Computed values

1. KMgAs (P4/nmm, #129), +3% isotropic strain within the (100) plane: PET-OMAD-S (machine-learned potential) cell volume per atom 27.7 Å3/atom
2. LiH (Fm3̄m, #225), uniaxial [111] strain of -1.6%: PBEsol+D3(BJ) lowest optical phonon frequency at Γ (imaginary shown as negative) 709.5 1/cm, average electronic part of the relative permittivity 4.907, mean long-wavelength refractive index 2.215, optical anisotropy Δn (n_e − n_o) 0.002; vs expt.: unstrained LiH (Fm-3m): refractive index 1.9 (prism indices at 436-589 nm extrapolated to infinite wavelength); unstrained LiH (NaCl type, Fm-3m): electronic permittivity 3.6 (infrared reflectivity oscillator fit)
3. LuAgV₄O₁₂ (P1̄, #2), -0.5% isotropic strain within the (001) plane: DFT-PBEsol maximum first-shell O–neighbour separation r_max 2.016 Å, relative change in the (001) interplanar spacing 0.295 %
4. HfMoP (P-62m): MACE-MPA-0 (machine-learned potential) cell volume per atom 15.6 Å3/atom
5. ordered ZnS₀.₇₅Se₀.₂₅ (Pm, #6): DFT-PBEsol directionally averaged hole effective mass (harmonic mean) 0.380 m₀
6. CrTaO₄ (Cmcm, #63): DFT-PBE density 6.318 g cm⁻³, nearest-neighbor distance averaged over all atoms 1.880 Å, cell length a 5.755 Å, b 8.817 Å, lattice parameter c 6.153 Å, mean bond length between the Ta site and its 4 nearest neighbours 1.877 Å
7. high-temperature hexagonal CsCuCl3 (P63/mmc): PW91 net magnetic moment μ 0.20 Bohr magnetons per atom
8. HfSeTe, isolated sheet: DFT-PBE CBM depth below vacuum 4.80 eV
9. NaAgB₂C₂ (P3̄m1, #164): rev-vdW-DF2 cell volume per atom 9.8 Å3/atom
10. TaW₇ (P2/m, #10): DFT-PBEsol E_f -0.05 eV atom⁻¹
11. LaNi₂P₂ (I4/mmm, #139), shear strain of +3.6% between the [110] and [001] directions: AM05 electronic density of states near the Fermi level (within about 0.2 eV) 0.386 states/eV per atom
12. zinc-blende BP (F-43m): PBE+D3(BJ) calculated VBM–CBM gap 1.21 eV; vs expt.: band gap 2.02 eV
13. TiWCN (R3m, #160): RPBE electronic density of states near the Fermi level (within about 0.2 eV) 0.342 states/eV per atom, mean magnitude of the group velocity on the Fermi surface 6.040 10⁵ m/s
14. TaV2MoCN3 (P3m1), +2.4% biaxial strain in the (0001) plane: MACE-MPA-0 (machine-learned potential) cell volume per atom 10.1 Å3/atom
15. In₅BN₆ (Cm, #8): DFT-PBEsol (remark: doubtful: it includes the strain energy of another functional's geometry) E_f -0.05 eV atom⁻¹
16. GeSc₂SeTe₃, isolated sheet, biaxial in-plane strain ε = -0.5%: DFT-PBE (remark: doubtful) ionization potential (IP) 4.63 eV